{"formula": "Ga3AlAs4", "sg": "Pm", "case": "+4.5% shear strain between [001] and [100]", "xc": "GFN1-xTB (tight binding)", "energy relative to the unstrained cell [meV/atom]": 3.379, "shear stress [GPa]": 1.050}
{"formula": "monoclinic Ge2Si3O10", "sg": "C2", "xc": "PBEsol", "theoretical smallest direct gap [eV]": 4.393}
{"formula": "PbCr2GeI2", "case": "sheet, +1% in-plane biaxial strain", "xc": "PBEsol", "magnetic moment [μB/atom]": 1.36}
{"formula": "orthorhombic CoIrRuW", "sg": "Pmmm", "case": "with the lattice vectors of NbRuIrCo", "xc": "PBE", "magnetic moment [μB/atom]": 0.00}
{"formula": "orthorhombic Al4PSb2As", "sg": "Pmm2", "case": "at 4 gigapascals", "xc": "LDA", "volume [Å³/atom]": 23.3}
{"formula": "cubic cadmium fluoride", "case": "with the lattice vectors of CaF2", "experimental value": "unstrained CdF2 (Fm-3m): band gap = 7.8 eV (an indirect gap, at an unstated temperature)", "xc": "PBE", "theoretical band gap [eV]": 2.84}
{"formula": "α-hafnium", "experimental value": "volume = 22.35 Å³/atom (diffraction)", "xc": "LAK", "volume [Å³/atom]": 23.3}
{"formula": "monoclinic Al9Ru2", "sg": "P2_1/c", "xc": "PET-OMat-S (machine-learned potential)", "volume [Å³/atom]": 16.5}
{"formula": "hexagonal TaGeC2", "sg": "P6_3mc", "xc": "LDA", "density [g/cm³]": 8.979, "mean distance to the nearest neighbour [Å]": 2.008, "lattice constant a [Å]": 3.251, "lattice constant c [Å]": 11.22, "mean distance from the Ge site to its 4 nearest neighbours [Å]": 1.998}
{"formula": "rhombohedral dihafnium silicide", "sg": "R-3m", "xc": "r²SCAN+rVV10", "density of states within about 0.2 eV of the Fermi level [states/eV per atom]": 0.387, "mean Fermi velocity [10⁵ m/s]": 3.264}
{"formula": "trigonal MoWS3Se", "sg": "P3m1", "case": "(0001)-plane biaxial strain: -3%", "xc": "PBE+D3(BJ)", "lattice constant a [Å]": 3.087, "lattice constant c [Å]": 12.39, "density [g/cm³]": 7.384, "mean distance to the nearest neighbour [Å]": 2.408, "shortest distance from Se to its first shell of neighbours [Å]": 2.512, "longest distance from Se to its first shell of neighbours [Å]": 2.512}
{"formula": "Au2In3Sn", "sg": "R3m", "xc": "PET-OMAD-S (machine-learned potential)", "remark": "without LO-TO splitting", "highest zone-center phonon [cm-1]": 131}
{"formula": "tetragonal CuIrTi2", "sg": "P4/mmm", "xc": "vdW-DF-C09", "density of states within about 0.2 eV of the Fermi level [states/eV per atom]": 0.882, "mean Fermi velocity [10⁵ m/s]": 2.158}
{"formula": "monoclinic GaTi2SeS2", "sg": "C2", "xc": "PBEsol", "density [g/cm³]": 5.255, "mean distance to the nearest neighbour [Å]": 2.473, "lattice constant a [Å]": 7.491, "lattice constant b [Å]": 5.928, "lattice constant c [Å]": 4.650, "β of the conventional cell [°]": 109.2}
{"formula": "trigonal NbBaAsO6", "sg": "P312", "xc": "PBE", "electron effective mass [m_e]": 0.68}
{"formula": "Co8GeSi7", "sg": "R3", "xc": "MACE-MPA-0 (machine-learned potential)", "volume [Å³/atom]": 10.9}
{"formula": "rhombohedral Sb", "sg": "R-3m", "case": "+1% uniaxial strain along [11-20]", "experimental value": "Sb (R-3m): highest zone-centre phonon = 150 cm⁻¹ (at room temperature, by Raman spectroscopy, on crystalline antimony of 99.999% purity)", "xc": "PBE", "remark": "without LO-TO splitting", "highest zone-center phonon [cm-1]": 144}
{"formula": "TiWC", "sg": "P3m1", "xc": "MACE-MPA-0 (machine-learned potential)", "volume [Å³/atom]": 12.4}
{"formula": "tetragonal NbKO2S", "sg": "P4mm", "case": "(001)-plane biaxial strain: +1.5%", "xc": "GW (G0W0@PBE)", "theoretical smallest direct gap [eV]": 3.459}
{"formula": "tetragonal ZrHfMg2O6", "sg": "I4/m", "xc": "PBE", "remark": "doubtful", "hole mass (harmonic mean over directions) [m_e]": 0.826}
{"formula": "Ga2SeS", "case": "sheet, -1% biaxial strain in its plane", "xc": "PBE", "theoretical band gap [eV]": 2.37}
{"formula": "tetragonal ZnCa2N2", "sg": "I4/mmm", "case": "(001)-plane biaxial strain: +2.4%", "xc": "PBE", "hole mass (harmonic mean over directions) [m_e]": 0.803, "energy relative to the unstrained cell [meV/atom]": 8.066, "mean in-plane stress, positive in tension [GPa]": 3.372}
{"formula": "B4Ge", "sg": "R-3m", "xc": "r²SCAN+SOC", "density of states within about 0.4 eV of the Fermi level [states/eV per atom]": 0.045}
{"formula": "orthorhombic GeBi2STe3", "sg": "Imm2", "xc": "PBE", "density [g/cm³]": 6.460, "mean distance to the nearest neighbour [Å]": 2.784, "lattice constant a [Å]": 6.038, "lattice constant b [Å]": 6.188, "lattice constant c [Å]": 12.46, "mean distance from the Bi site to its first shell of neighbours [Å]": 3.067}